Calculated properties

Task: estimate the PET-OMat-S (machine-learned potential) result for orthorhombic perovskite BaPbO₃ (biaxial ε_∥ = +2.4%, (001) plane).
Answer: strain energy E_s 9.537 meV/atom and mean in-plane stress σ_∥ (positive = tensile) 3.711 GPa

Q: What does DFT (PBEsol) give for Ag₂TeO₃ (#12)?
A: The computed smallest direct gap is 0.930 eV.

Task: estimate the DFT (PBE) result for GaAl₂BN₄ (#82).
Answer: lattice parameter a 4.260 Å, cell parameter along the c axis 8.438 Å, mass per unit volume 4.133 g/cc and average nearest-neighbour interatomic distance 1.738 Å

Q: What does PET-MAD-S 1.6 (machine-learned potential) give for TiMo (Cmmm) (remark: without LO-TO splitting)?
A: The ω_max(Γ) is 236 1/cm.

Q: What does GW (G0W0 from PBE) give for CsKI₂ (#166) (external pressure of 2 GPa)?
A: The computed smallest direct gap is 6.298 eV.

Q: What does PBE+D3(BJ) give for WS₂ (#194) (biaxial ε_∥ = -2%, (0001) plane)?
A: The mean atomic volume is 16.9 Å^3/atom.
In the lab, unstrained WS2 (P63/mmc) shows a volume of 17.68 Å³/atom (diffraction).

Task: estimate the Stillinger-Weber (force field) result for HgZn₂S₃ (#156).
Answer: Hill-averaged shear modulus G_H 26.95 GPa, Young's modulus (Voigt–Reuss–Hill average) 73.14 GPa, elastic modulus C11 126.9 GPa, elastic modulus C12 66.17 GPa, elastic modulus C13 63.43 GPa and elastic modulus C33 126.2 GPa

Q: What does PBE+D3(BJ) give for W₂MoReS₈ (#156)?
A: The lattice parameter a is 3.148 Å, the cell parameter along the c axis is 24.05 Å, the mass per unit volume is 7.291 g/cc, the average nearest-neighbour interatomic distance is 2.402 Å, the minimum distance from Re to its nearest neighbors is 2.393 Å and the distance from Re to its farthest first-shell neighbor is 2.397 Å.